Formula, Symmetry, Functional, Remark, Volume per atom [A^3/atom], measured
LaCuO3, R-3c, AM05, -, 11.3, volume = 11.54 Å³/atom (diffraction)
IrB, I4₁md, BEEF-vdW, -, 10.8, -
NbCu₂, Immm, PET-OMat-S (machine-learned potential), doubtful: it relaxed to a cell whose proportions differ from the given one's by over 8%, 14.0, -
Zr2PdN, R3m, OFR2, -, 15.4, -